DFT results

PBEsol gives the (010) surface of SrAu2SiSe4 (I222) (19.3 Å film) an ionization energy of 4.89 eV.

rMS-RPBEl gives the (10-10) surface of Y3CoAl3Sn2 (P-62m) (12.4 Å film) (remark: doubtful: it includes the strain energy of another functional's geometry) a surface energy of 1.02 J/m2.

r2SCAN predicts that CoSi$_{4}$ (No. 152) has a lattice constant a of 5.713 Å and a lattice constant c of 7.244 Å.

SevenNet-0+D3(BJ) (machine-learned potential) predicts that a neutral sodium-on-tin antisite defect (Na$_\text{Sn}$) (site 1 of 2) in ordered Na$_{0.5}$Li$_{0.5}$SnBr$_{3}$ (No. 146) (30-atom supercell, elemental reference states) has a formation energy of -1.59 eV.

GAM predicts that a neutral Ti vacancy (12-fold site) in Ti3B2 (P4/mbm) (30-atom cell, B-rich) has a formation energy of 2.41 eV.

PBEsol gives BaBiCuS$_{3}$ (No. 63) an onset of strong absorption (10 per μm) of 1.977 eV, a reflectance at 589 nm of 35.01 %, a refractive index at 589 nm of 3.814, an extinction coefficient at 589 nm of 0.546, a refractive index at 193 nm of 1.393 and an extinction coefficient at 193 nm of 1.947.

HSE12s gives CoAg$_{2}$Cu$_{3}$ (No. 164) (remark: doubtful: the cells may be in different spin or electronic states, so their differences needn't come from the stated change) a net magnetic moment of 0.32 μB/atom.

HSE06 predicts that the (110) facet of CsFe$_{2}$Se$_{3}$ (No. 63) (slab thickness = 14.8 Å) has a net magnetic moment of 0.83 μB/atom.

GAM gives Te substituting for Ag in orthorhombic AgCNS (Pnnm) (1 in 8) a net spin moment of the cell of 0.999 μB and a largest spin moment on one atom of 0.250 μB.

optB88-vdW gives Fe3Ir (Pmmn) (remark: doubtful: it includes the strain energy of another functional's geometry) a formation energy of 0.00 eV/atom.

r2SCAN gives Sb substituting for Ta in MgTa2O6 (P42/mnm) (1 in 8) a computed widest gap near the Fermi level of 3.428 eV and a computed gap between filled and empty levels of 3.428 eV. As measured, undoped MgTa2O6 (P42/mnm) has a band gap of 4.28 eV (absorption edge in optical transmission).

vdW-DF-C09 gives the (100) facet of HfNb$_{2}$Ga$_{2}$ (No. 127) (slab thickness = 17.5 Å) a work function of 3.75 eV.